DFT results

Task: estimate the r2SCAN+rVV10 result for ZnGaAsTe (Cc).
Answer: density 5.54 g/cc, ΔE vs. competing phases 60 meV per atom and crystal binding energy relative to isolated atoms 3.00 eV/atom

Task: estimate the HSE06 result for RbNa<sub>2</sub>P (Pmmn).
Answer: calculated energy gap 0.84 eV

Task: estimate the the Hubbard-I limit (on PBEsol, with multiplets scaled to measurement) result for EuOBr (P4/nmm).
Answer: charge transfer energy Δ<sub>CT</sub> from the occupied bands to the 4f shell 2.9 eV and rare-earth valence (Hubbard-I) 3

Task: estimate the r2SCAN+rVV10 result for KNi<sub>2</sub>AlO<sub>6</sub> (P-31m).
Answer: mean atomic volume 12.8 Å³/atom

Task: estimate the r2SCAN+U result for TlFe2O4 (Fd-3m).
Answer: net magnetization 1.31 μB per atom

Q: What does HSE06 give for Li3MgCuN2 (Imma)?
A: The calculated energy gap is 1.59 eV.

Q: What does r2SCAN+D4 give for Hg<sub>3</sub>Te<sub>2</sub>Br<sub>2</sub> (I2<sub>1</sub>3)?
A: The density is 7.53 g/cc and the ΔE vs. competing phases is -52 meV per atom.
In experiments on Hg3Te2Br2 (I213), the density is 7.59 g/cm³ (cubic, calculated from X-ray cell).

Task: estimate the r²SCAN result for Tb2CF2 (P-3m1).
Answer: density 8.19 g/cc and ΔE vs. competing phases -93 meV per atom

Q: What does r²SCAN give for ScMnCo<sub>4</sub> (P6<sub>3</sub>mc)?
A: The E<sub>f</sub> is -0.24 eV/atom.

Q: What does r²SCAN give for Na<sub>2</sub>MoPdAs<sub>2</sub> (Pccm)?
A: The net magnetization is 0.00 μB per atom.

Q: What does r2SCAN+U+rVV10 give for Hg3MnS2F6 (P-3m1) (remark: the magnetic order is undecided)?
A: The net magnetization is 0.25 μB per atom.

Q: What does r²SCAN give for LaAlTiO<sub>5</sub> (C2/m)?
A: The net magnetization is 0.00 μB per atom.